TiNbAlC (space group #187) was studied in PBEsol, where its ΔEf equals -0.70 eV per atom.
When GaAl2N3 (alloy, P63mc) is measured, the band gap is 4.87 eV (film, optical transmittance and reflectance). GaAl2N3 (space group #21) (+3% biaxial strain in the (100) plane, other dimensions held) was studied in LDA, where its calculated lowest direct band-gap energy E_dir equals 2.776 eV.